DFT results

Na3CuI4 [R-3m], at 1 GPa / r2SCAN / calculated smallest direct gap: 2.363 eV
HfGeZrTiO8 [I-4], +2.4% biaxial strain in the (001) plane / HSE06 / calculated smallest direct gap: 4.817 eV
half-Heusler TaFeSb [F-43m], +0.5% biaxial strain in the (001) plane / HSE06 (remark: doubtful: the differences between the cells may be largely numerical noise or rounding) / calculated smallest direct gap: 2.450 eV
WMoSe4 [P-6m2, #187], (0001) plane strained biaxially by +2.4% / r2SCAN+rVV10 / calculated smallest direct gap: 1.145 eV; vs expt.: unstrained WMoSe4 (alloy, P63/mmc): smallest direct gap 1.6 eV (80 K, reflectance)
MoSSe, 2D slab, +1% equibiaxial in-plane strain / PBE / calculated smallest direct gap: 1.591 eV
W4SeS7 [R3m], -0.5% biaxial strain in the (0001) plane / HSE06@PBE / calculated smallest direct gap: 2.032 eV
rutile SnO2 [P4_2/mnm, #136], biaxially strained by +1.6% in the (001) plane, cell otherwise fixed / HSE06@PBE / calculated smallest direct gap: 2.404 eV; vs expt.: unstrained SnO2 (tetragonal, P42/mnm): band gap 3.6 eV
AlIn3As4 [P-43m, #215], [110], [001] shear strain component = +1.5% / HSE06 (remark: doubtful: the step to a band edge, which was taken from another method's bands, may not hold here) / calculated smallest direct gap: 0.775 eV
SnSiO4 [P2_1, #4] / HSE06@PBE / calculated smallest direct gap: 4.574 eV
In2SbCl [Pmn21], -2% uniaxial strain along [010] / HSE06@PBE / calculated smallest direct gap: 0.941 eV
SiC2 [P-3m1], -1% biaxial strain in the (0001) plane / r2SCAN / calculated smallest direct gap: 2.451 eV
P2Se5 [Fdd2, #43], (100) plane strained biaxially by -1.2% / HSE06 / calculated smallest direct gap: 1.271 eV
PdBr2 [C2/c, #15], [001], [010] shear strain component = +1.2% / PBE0@PBE / calculated smallest direct gap: 2.962 eV
rhombohedral MoS2, at 1 GPa / TASK / calculated smallest direct gap: 1.997 eV
Zn8S5Se3 [P3m1, #156], biaxially strained by +2% in the (0001) plane, cell otherwise fixed / optB88-vdW / calculated smallest direct gap: 1.279 eV
W3MoSe6Te2 [Pm, #6], (001) plane strained biaxially by -2.4% / PW91 / calculated smallest direct gap: 0.809 eV